Crystal; Symmetry; System; Theory; Remark; Result; observed
diamond cubic Si; Fd3̄m; at 8 GPa; SCC-DFTB (tight binding); -; volume per atom 18.9 Å³/atom; Si (Fd-3m) at ambient pressure: volume 20.02 Å³/atom (diffraction)
C₂NbTa; P4/mmm; -; DFT-r2SCAN; -; volume per atom 11.2 Å³/atom; -
rocksalt BrNa; -; at 6 GPa; PET-OMAD-S (machine-learned potential); -; "v_L (polycrystal) 4.427 km/s; transverse elastic wave velocity in the polycrystal 2.244 km/s; elastic Debye temperature θ_D 268.3 K"; "BrNa (Fm-3m) at ambient pressure: longitudinal speed of sound 3.284 km/s (298 K); BrNa (rock salt, Fm-3m) at ambient pressure: transverse speed of sound 1.928 km/s (298 K, Hill average of single-crystal elastic constants, ultrasonic pulse); BrNa (rocksalt, Fm-3m) at ambient pressure: Debye temperature 225 K (calorimetric, low-temperature limit)"
B1 MgS; -; ε_[001] = +2%, uniaxial; SevenNet-0 (machine-learned potential); -; "E_strained − E_unstrained 1.359 meV atom⁻¹; axial stress under uniaxial loading (tensile positive) 1.179 GPa"; -
AlB₂N₃; I4̄m2; -; PW91; -; elastic Debye temperature θ_D 1365 K; -
Al₂AsGaSb₂; I4̄m2; -; DFT-PBE; -; volume per atom 27.7 Å³/atom; -
kotulskite (PdTe); P6₃/mmc; -; DFT-PBEsol; without LO-TO splitting; highest Γ-point phonon frequency 185 1/cm; -
As₂BGa; P4̄m2; -; DFT-PBEsol; -; "lattice parameter along the a axis 3.650 Å; unit-cell parameter c 5.354 Å; ρ_calc 5.363 g/cm^3; avg. NN distance r_NN 2.210 Å"; -
AgAlTi₂; P3m1; -; r2SCAN+SOC; doubtful; electronic DOS in a window of about ±0.2 eV centered on the Fermi energy 0.488 states/eV per atom; -
D022 NbPd₃; I4/mmm; -; DFT-r2SCAN; -; "electronic DOS in a window of about ±0.2 eV centered on the Fermi energy 0.451 states/eV per atom; avg. Fermi velocity v_F 4.751 10⁵ m/s; unscreened plasma energy averaged over polarisation directions 4.511 eV; in-plane Drude plasma frequency 4.897 eV; unscreened plasma frequency along c 3.617 eV; product of resistivity and electron mean free path, averaged over directions 13.53 10⁻¹⁶ Ω m²"; -
C₂TaV; P6̄m2; -; PET-MAD-S 1.6 (machine-learned potential); -; "Hill-averaged shear modulus G_H 105.0 GPa; polycrystalline Young's modulus (Hill) 273.6 GPa; Poisson's ratio from the Hill-averaged bulk and shear moduli 0.303"; -
NiAs-type ILa; -; -; DFT-r2SCAN; -; "lattice parameter along the a axis 3.975 Å; unit-cell parameter c 9.775 Å; ρ_calc 6.599 g/cm^3; avg. NN distance r_NN 3.353 Å"; a = 3.929, c = 9.712 Å (diffraction)
NaTl-type LiZn; Fd3̄m; -; DFT-PBEsol; -; volume per atom 13.9 Å³/atom; volume 15.14 Å³/atom (diffraction)
AlB₆Ti₂; R3̄m; -; DFT (LDA); -; volume per atom 8.2 Å³/atom; -
AlB2-type VB2; P6/mmm; -; PET-OMAD-S (machine-learned potential); -; "C44 234.8 GPa; maximum phonon frequency at Γ (simulation cell) 948.3 1/cm; Poisson's ratio from the Hill-averaged bulk and shear moduli 0.176; v_L (polycrystal) 10.65 km/s; transverse elastic wave velocity in the polycrystal 6.683 km/s; elastic Debye temperature θ_D 1111 K"; Debye temperature 880 K
rocksalt FNa; -; at 4.5 GPa; DFT (LDA); -; theoretical smallest direct gap 6.406 eV; FNa (NaCl structure, Fm-3m) at ambient pressure: band gap 11.6 eV